compound	symmetry	system	measured	method	remark	result
SnAl4Ga2LiAs7	R3m, No. 160	-	-	Boltzmann equation in the hybrid HSE06	-	relative coherence contribution to the lattice thermal conductivity at 300 K (BTE, HSE06) 0.71 %; lattice thermal conductivity anisotropy κ_max/κ_min at 300 K (HSE06) 8.2; phonon thermal conductivity κph at 300 K in the direction of poorest heat conduction, calculated with HSE06 2.77 W m⁻¹ K⁻¹; average frequency-normalised phonon broadening at 300 K at the HSE06 level 0.7 %; direction-averaged lattice thermal conductivity κ_lat at 300 K from the HSE06 phonon BTE 16.07 W m⁻¹ K⁻¹
Sn2HgCu5Te4Se4	P2, No. 3	-	-	r²SCAN	-	E_form -0.25 eV atom⁻¹
hexagonal ZnS	-	-	ZnS (phase not stated): electronic permittivity 5.13 (single crystal, square of refractive index extrapolated to long wavelength, prism refraction)	r²SCAN	-	high-frequency dielectric constant ε∞ (r2SCAN) 5.39
BeZnTe2	I-42d, No. 122	carriers: holes	-	a model fitted to full electron-phonon transport (PBEsol, on bands fitted to HSE06's, with spin-orbit coupling)	-	optimised power factor S²σ for hole doping (directional mean, model calibrated on full matrix elements) 17 μW/(cm K²)
Al2MgGeSe2	I-4m2, No. 119	-	-	r2SCAN+rVV10	-	shear modulus 28 GPa; modulus of elasticity in tension 71 GPa
Al4Na2O7	P-3, No. 147	-	-	r²SCAN	-	atomic volume 10.3 Å3/atom
KTaSb2O6	Pc	(010) surface	-	r²SCAN	perhaps lowered by a distortion	surface energy 0.70 J/m²
Sc2O3	Pna2_1, No. 33	-	Sc2O3 (Ia-3): cohesive energy 7.03 eV per atom (with the zero-point motion left in, extrapolated to 0 K, from enthalpies of formation and atomisation); Sc2O3 (body-centred cubic, Ia-3): density 3.864 g/cm³	r²SCAN	-	mass per unit volume 3.72 g/cm3; ΔE vs. competing phases 95 meV/atom; energy of cohesion 7.08 eV atom⁻¹
(010) TiP2O7 surface	Fdd2, No. 43	-	-	r2SCAN+rVV10	-	surface energy 0.81 J/m²
TiSeS	P-3m1	-	-	r2SCAN+rVV10	-	mass per unit volume 4.25 g/cm3; ΔE vs. competing phases -3 meV/atom; energy of cohesion 4.98 eV atom⁻¹
ZnMg2F6	P4_2/mnm, No. 136	-	-	r²SCAN	-	shear modulus 49 GPa; modulus of elasticity in tension 127 GPa
Nb6InSb	Pm-3	(111) surface	-	r²SCAN	-	surface energy 2.04 J/m²
NbTi2Hf3N6	Cm, No. 8	-	-	r²SCAN	-	ΔE vs. competing phases 53 meV/atom; electronic DOS g(EF) 0.32 per eV per atom
GeF4	I4/mmm, No. 139	-	GeF4 (I-43m): volume 16.50 Å³/atom (diffraction)	optB86b-vdW	-	atomic volume 12.0 Å3/atom
(0001) NOF3 surface	R3m, No. 160	-	-	r2SCAN+rVV10	-	surface energy 0.08 J/m²
(101) Bi4AlGaCs4 surface	Pnma, No. 62	-	-	r²SCAN	perhaps lowered by a distortion	surface energy 0.22 J/m²
BeCu2Ge2Si3As8	P-4, No. 81	-	-	HSE06	-	calculated electronic band gap 0.56 eV
Tc2CaGe2	Imma, No. 74	-	-	r²SCAN	-	E_form -0.38 eV atom⁻¹
BN	P63/mmc	temperature: 300, grain: 20	-	Boltzmann equation in PET-OMAD, on a structure that the potential relaxed and DFT didn't	-	direction-averaged κL for 20 nm grains at 300 K from the phonon BTE with an MLIP 43.76 W m⁻¹ K⁻¹
ordered Ga0.5Al0.5S	C2/c, No. 15	-	-	r²SCAN	-	net spin moment 0.00 μB per atom
CoGeTe	Pbca, No. 61	-	-	r2SCAN+rVV10	-	atomic volume 17.5 Å3/atom
GaCdPS	R3m, No. 160	-	-	r2SCANh	without LO-TO splitting	highest phonon wavenumber at q = 0 (without LO–TO splitting) 347 cm-1
Ti2HfO6	I4_1/amd, No. 141	-	-	r2SCAN+rVV10	-	net spin moment 0.00 μB per atom
Ti2Bi2O7	P4_12_12, No. 92	-	-	r2SCAN+rVV10	-	atomic volume 12.7 Å3/atom
BeB2O4	R-3, No. 148	-	-	B3LYP	-	net spin moment 0.00 μB per atom
SrY2O4	Pnma	-	band gap 6.1 eV (vacuum-ultraviolet reflectance)	r²SCAN	-	calculated electronic band gap 4.29 eV
TaInNF3	Cmc2_1, No. 36	-	-	HSE06	-	net spin moment 0.00 μB per atom
SnHgS	P2_1/m, No. 11	-	-	r²SCAN	-	visible light transmission (VLT) at 10 nm film thickness 26 %; plasmonic FOM (−Re ε/Im ε) at 633 nm 0.00; R at 633 nm 48 %; polarization-dependent reflectance difference (633 nm) 15 points; CIELAB a* − b* -3.0
V3TlO8	P2_1/m, No. 11	temperature: 300	-	Boltzmann equation in the hybrid HSE06	-	direction-averaged lattice thermal conductivity κ_lat at 300 K from the HSE06 phonon BTE 0.96 W m⁻¹ K⁻¹; min. principal κL (300 K, BTE, HSE06) 0.33 W m⁻¹ K⁻¹; HSE06 Boltzmann-transport lattice thermal conductivity anisotropy (highest/lowest direction) at 300 K 4.20; average fractional linewidth Γ/ω at T = 300 K from the HSE06 phonon BTE 4.28 %; relative coherence contribution to the lattice thermal conductivity at 300 K (BTE, HSE06) 34.09 %
Rb3As4OBr4Cl2F7	P1, No. 1	-	-	r²SCAN	-	mass per unit volume 3.08 g/cm3; ΔE vs. competing phases 42 meV/atom; energy of cohesion 3.27 eV atom⁻¹
BeAlAsTe	Pmm2	-	-	r²SCAN	-	K0 65 GPa
Au4Pd2Cu3Te12	P-31m, No. 162	-	-	vdW-DF-cx	-	net spin moment 0.00 μB per atom